DFT results

## rhombohedral ScLuO$_{3}$ (R$\bar{3}$c)
DFT (PBEsol) results
ΔE$_{f}$: -3.49 eV atom⁻¹

## monoclinic HfW$_{2}$MoO$_{8}$ (P2/m)
DFT (PBEsol) results
average DOS within approximately ±0.4 eV of the Fermi level: 0.387 states/eV per atom
Voigt–Reuss–Hill shear modulus: 108.6 GPa
modulus of elasticity (Hill average): 285.6 GPa

## white tin (elemental tin)
DFT (PBEsol) results
lowest ω$_{opt}$(Γ) (< 0 if imaginary): 42.23 cm^-1

## trigonal Ga$_{2}$PCl (P3m1)
PET-OMat-S (machine-learned potential) results
remark: doubtful: it includes the strain energy of another functional's geometry
ΔE$_{f}$: -0.34 eV atom⁻¹

## orthorhombic InAlAsP (Pmn2$_{1}$)
PET-OMat-S (machine-learned potential) results
Voigt–Reuss–Hill shear modulus: 34.97 GPa
modulus of elasticity (Hill average): 88.50 GPa

## trigonal CGeSi$_{6}$ (P3m1)
DFT (PBE) results
density ρ: 2.892 g/cm3
mean nearest-neighbor separation: 2.206 Å
length of lattice vector a: 3.690 Å
lattice parameter c: 12.33 Å
average distance from the C site to its 4 nearest neighbors: 2.132 Å

## Hf4AuAgAl6 (C2/m), +2% biaxial strain in the (001) plane, other dimensions held
DFT (PBEsol) results
calculated electronic band gap: 0.00 eV

## cubic Sr$_{2}$YSbO$_{6}$ (Fm$\bar{3}$m)
HSE06@PBE results
calculated E$_{g}$ (direct): 5.524 eV

## trigonal W$_{4}$S$_{7}$Se (P3m1), (0001) in-plane biaxial strain of +2.4%, no out-of-plane cell relaxation
PBE+D3(BJ) results
lowest ω$_{opt}$(Γ) (< 0 if imaginary): 17.50 cm^-1

## cubic calcium difluoride (Fm$\bar{3}$m)
DFT (PBEsol) results
Voigt–Reuss–Hill shear modulus: 42.02 GPa
modulus of elasticity (Hill average): 108.6 GPa
c$_{11}$: 166.7 GPa
c$_{12}$: 47.45 GPa
c$_{44}$: 33.14 GPa
experiment: shear modulus = 42.7 GPa (298 K, ultrasonic pulse superposition), Young's modulus = 108 GPa (cubic, 293 K, polycrystal average from single-crystal data), C11 = 165 GPa (fluorite, single crystal, 298 K), C12 = 43.98 GPa (single crystal, 298 K), C44 = 33.92 GPa (single crystal)

## TiSnS4 (P3m1)
SevenNet-0+D3(BJ) (machine-learned potential) results
lowest ω$_{opt}$(Γ) (< 0 if imaginary): 28.34 cm^-1

## NaLaHf2O6 (Amm2), started as Cm
SevenNet-l3i5 (machine-learned potential) results
energy difference ΔE with respect to the Amm2 phase: 0.00 meV atom⁻¹

## rhombohedral barium titanium oxide
rigid-ion Morse (force field) results
remark: doubtful
longitudinal sound velocity v$_{l}$ (polycrystalline): 6.807 km s⁻¹
polycrystalline shear wave velocity: 3.812 km s⁻¹
θ$_{D}$ from elastic constants: 539.7 K
experiment: BaTiO3 (P4mm): longitudinal speed of sound = 5.3 km/s (piezoelectric transducer material), transverse speed of sound = 3.16 km/s (ceramic, poled, 90° cut to poling axis)

## CdZnS2 (P63mc), P3m1 order with 50% unlike pairs
DFT (r2SCAN) results
atomic volume: 22.4 Å³/atom

## CaMn2F10 (C2)
PBE+U results
max. atomic spin moment m$_{s}$: 2.910 Bohr magnetons

## BaPbTi2O6 (Amm2)
DFT (PBEsol) results
electron band mass: 0.75 mₑ